Formula  Space group  Case  Method  Remark  Result  measured
Ru₅ZnAl₇(010) surface  Cmmm  -  r2SCAN  -  γ_surf 1.42 J m⁻²  -
Ti₄TaN₄  I4/m  dilute limit of Cu doping  r2SCAN  -  E_sol(Cu) 2.13 eV; enthalpy of solution of Cu at saturation 2.21 eV; lattice volume change per dissolved copper atom -1.6 Å³; ΔH_sol(saturation) − ΔH_sol(elemental reference) 0.08 eV  -
Sr₃Mn₂O₈  R-3m  -  r2SCAN+rVV10  -  theoretical density 4.74 g/cm^3; energy relative to the most stable decomposition products -19 meV per atom; E_coh per atom 5.33 eV atom⁻¹  -
Bi2MoO6  P21  -  HSE06  -  theoretical smallest direct band-gap energy Eg,dir 3.37 eV  -
Mg3WO6  I4/mmm  -  r2SCAN+rVV10  -  theoretical density 5.60 g/cm^3; energy relative to the most stable decomposition products 200 meV per atom; E_coh per atom 5.72 eV atom⁻¹  -
α-molybdenum trioxide  Pnma  -  r2SCAN+rVV10  -  atomic volume 11.9 Å³/atom  volume = 12.68 Å³/atom (diffraction)
manganese tungstate (MnWO₄)  Cmcm  -  r2SCAN+U  -  bulk modulus B 57 GPa  MnWO4 (P2/c): bulk modulus = 131 GPa (single crystal, high-pressure single-crystal diffraction of Macavei and Schulz)
SrBe₃O₄  P-62c  -  HSE06 with spin-orbit coupling where it matters, over all directions  -  electron band mass 0.50 m₀  -
Ga₂₆BiAs₂₇  F-43m  -  r2SCANh  -  E_f -0.43 eV atom⁻¹  -
KInSe₂(101) surface  C2/c  against: water  HSE06, as a correction to r2SCAN+rVV10  a learned potential puts a cut that couldn't be used 0.11 J/m² lower  ionisation potential at the HSE06 level 5.54 eV; electron affinity χ calculated with HSE06 3.00 eV  -
Zr₄PbO₂(0001) surface  P6₃/mmc  -  r2SCAN  -  γ_surf 1.09 J m⁻²  -
Zn3GeAs2S2  P-4m2  (114) surface  r2SCAN  -  VBM depth below vacuum 5.48 eV  -
Li10RhIrPd8In12  F-43m  (311) surface  r2SCAN+rVV10  -  γ_surf 1.19 J m⁻²  -
Ni₅PtZn₂  I4/mmm  -  BEEF-vdW  -  maximum atomic magnetic moment μ_max 0.53 μ_B; saturation magnetic polarisation Js 0.30 T; magnitude of the spin polarization at the Fermi level 52 %; energy advantage of parallel spin alignment over the best alternative arrangement 25 meV per magnetic atom  -
Ti₄GaPb₂C₂  P6₃/mmc  -  r2SCAN  -  E_f -0.60 eV atom⁻¹  -
PbSc₄S₃  I4/mmm  -  r2SCAN+rVV10  -  bulk modulus B 91 GPa  -
CuNi₃O₅  Cm  -  r2SCAN  -  E_f -0.83 eV atom⁻¹  -
TiFe₃Si₂  P-3m1  -  r2SCAN  -  elastic shear modulus 171 GPa; Young's modulus E 419 GPa  -
silicon dichloride (SiCl₂)  Cmcm  (210) face  r2SCAN+rVV10  -  VBM depth below vacuum 6.22 eV  -
YGeTe  P-3m1  -  r2SCAN+rVV10  -  theoretical density 5.58 g/cm^3; E_coh per atom 4.61 eV atom⁻¹; Fermi-level density of states 0.191 per eV per atom  -
CsTi₆O₆N₃  P-31m  -  r2SCAN  -  bulk modulus B 87 GPa  -
Ca3ThN3  Pm-3m  -  r2SCAN+rVV10  -  theoretical band-gap energy 0.00 eV  -
YScCu₅Be₂Al₃  C2  -  r2SCAN  -  elastic shear modulus 74 GPa; Young's modulus E 183 GPa  -
Cd₁₅PbGe₈Si₈P₃₂  P-4  -  HSE06  -  atomic volume 22.1 Å³/atom  -